In the lab, CuCrS2 (R3m) shows a volume of 16.20 Å³/atom (4 K, diffraction). hexagonal CuCrS2 (copper chromium disulfide) [P63mc] was studied in r2SCAN+rVV10, where its atomic volume equals 16.1 Å^3/atom.
Within r2SCAN, from the optical spectrum, tetragonal Sr3FeWMoO9 [P4mm] (wavelength: 555, thickness: 200) is found to have a conduction-electron plasma energy of 2.55 eV.